MS2 gives Mn3Ge (Pm-3m) (at the lattice parameters of Ni3Ge) a DOS near E_F (about ±0.2 eV) of 0.930 states/eV per atom, a Fermi velocity averaged over the Fermi surface of 2.375 10⁵ m/s, a spin polarization ratio near the Fermi energy of 58.06 % and a largest on-site spin moment of 1.676 μB. Experimentally, unstrained Mn3Ge (hexagonal, breathing kagome, P63/mmc) has an ordered moment of 2.2 μB (for Mn, 10 K, polarized neutron diffraction).